Simulation summary

Formula & Space group & experiment & Theory & Total magnetic moment per atom [μB per atom] \\
\hline
RhScGe$_2$ & Pnma & - & r²SCAN & 0.00 \\
PbY$_3$B & Pm$\bar{3}$m & - & r²SCAN & 0.00 \\
Mg3GaN3 & P2/m & - & r²SCAN & 0.00 \\
URb$_2$F$_6$ & Cmcm & - & r²SCAN & 0.00 \\
Nb$_2$CoS$_4$ & Pc & - & r2SCAN+rVV10 & 0.00 \\
Fe$_2$CdF$_6$ & C2/c & - & r²SCAN & 0.00 \\
ThUS3 & Pnma & - & PBE & 0.00 \\
CaF$_2$ & P4$_2$/mnm & - & r²SCAN & 0.00 \\
AuSrSi & P$\bar{6}$m2 & - & r²SCAN & 0.00 \\
BeIr & Pm$\bar{3}$m & - & PBE & 0.00 \\
K2MgNi3O8 & C2/m & - & r2SCAN+rVV10 & 0.00 \\
TiEuO$_3$ & Imma & TiEuO3 (perovskite, slightly tetragonal at low temperature, I4/mcm): saturation moment per atom = 1.346 μB (powder, SQUID magnetometry) & r²SCAN & 0.00 \\